Calculated properties

With DFT-HSE06, we obtain for Ta3W2 [R-3m] a volume of 17.0 Å³/atom. Calculations on Al$_2$VAsO$_8$ [#216] with AM05 yield a volume of 10.9 Å³/atom. Calculations on ordered Cd$_{0.5}$Zn$_{0.5}$Rh [#225] with mBEEF yield a volume of 14.8 Å³/atom. With mBEEF, we obtain for L12 Ni$_3$Sn a volume of 12.4 Å³/atom. In the lab, Ni3Sn (Pm-3m) shows a volume of 13.03 Å³/atom (diffraction). Calculations on ZrTi3S8 [R-3m] (at 6 GPa) with r2SCAN+rVV10 yield a volume of 18.6 Å³/atom. Calculations on Cs2Au2HfSe3S [P1] with rev-vdW-DF2 yield a volume of 30.2 Å³/atom. Calculations on Pd3Ag [I4/mmm] with DFT-HSE06 yield a volume of 15.6 Å³/atom. With vdW-DF2, we obtain for PdFe$_8$ [#139] a volume of 13.1 Å³/atom. Calculations on RbCsMgBrCl3 [I4mm] (+3% biaxial strain in the (001) plane) with PET-OMAD-S (machine-learned potential) yield a volume of 31.7 Å³/atom. With DFT-r2SCAN, we obtain for Sc4Zr3TiIn4 [C2/m] a volume of 22.3 Å³/atom. Calculations on Hf2TiSe3S3 [P1] with DFT (LDA) yield a volume of 21.1 Å³/atom. With DFT-r2SCAN, we obtain for NbIrPb [#216] a volume of 20.8 Å³/atom.